the interface of In0.1875Ga0.8125N with In0.125Al0.25Ga0.625N (substrate: GaN(0001)) was studied in HSE06 + spin-orbit coupling (remark: this method failed a lab check: barrier for holes), where its ΔEv (In0.1875Ga0.8125N relative to In0.125Al0.25Ga0.625N) equals 0.255 eV.
Within r²SCAN with HSE06 band edges, Fe_Rh in RhInSr3O6 (R-3c) is found to have an ε(0/-1) − Ev of 2.72 eV and an Ec − ε(0/-1) of 0.60 eV.
Within DFT (r2SCAN), SnRhCa4 (C2/c) is found to have an intraband plasma frequency of 1.55 eV, an rms band velocity at the Fermi level of 2.68 ×10⁵ m/s, a λ × ρ0 of 60.8 ×10⁻¹⁶ Ω m², a min. plasma freq. of 1.25 eV, a highest plasma frequency ωp in any direction of 1.90 eV and a resistivity × MFP along the best axis of 47.3 ×10⁻¹⁶ Ω m².
Measurements on ZnCo2O4 (Fd-3m) find an optical gap of 2.26 eV (film, optical transmission). spinel zinc cobaltite (r2SCAN+U relaxed structure) was studied in G0W0 from r²SCAN, plus r²SCAN's shift by spin-orbit coupling, where its calculated energy band gap equals 2.6 eV.
Within r²SCAN + spin-orbit coupling, Rh6MnSc5 (Immm) is found to have a Mn orbital magnetic moment (spin quantization axis along a) of 0.012 μB and a local orbital moment on Mn for spin quantisation along the c axis of 0.013 μB.
Au2CaP4 (Fddd) was studied in DFT (r2SCAN), where its Au quadrupolar coupling magnitude equals 1009 MHz and its highest pure quadrupole resonance frequency of gold equals 508 MHz.
Ni10ZrLa (Pmmm) was studied in r²SCAN + spin-orbit coupling, where its magnetocrystalline anisotropy K equals 0.094 MJ/m³, its magnetic anisotropy energy (MAE) equals 0.0093 meV per magnetic atom, its magnetocrystalline anisotropy field μ₀H_A equals 0.97 T, its magnetic hardness parameter equals 1.41 and its theoretical limit of the magnetic energy product (BH)_max equals 12 kJ/m³.
Cl_O in dimagnesium silicate (Fd-3m) (under the most favorable growth conditions for the defect) was studied in r²SCAN with HSE06 band edges, where its defect formation energy at mid-gap equals 2.53 eV.
CoLi8O6 (P63cm) was studied in r²SCAN + spin-orbit coupling, where its local orbital moment on Co for spin quantisation along the c axis equals 0.037 μB and its Co orbital magnetic moment (spin quantization axis along a) equals 0.038 μB.
ordered Mg0.2Cd0.8Te (R3m) was studied in HSE06 + spin-orbit coupling, where its relaxation-time-normalized electrical conductivity of the undoped crystal parallel to the c axis at 900 K equals 0.00030 ×10¹⁸ per Ω m s.
Within r²SCAN + spin-orbit coupling, Co9MnV2 (P4/mmm) is found to have a magnetocrystalline anisotropy K of -0.50 MJ/m³ and a magnetic anisotropy energy (MAE) of -0.035 meV per magnetic atom.
Co2(OH)3Cl (C2/m) (at 300 K) was studied in r²SCAN+U, where its 100 × τ_4ph⁻¹/τ_total⁻¹ for heat-carrying modes equals 9 and its percentage contribution of tunneling to thermal conductivity equals 6.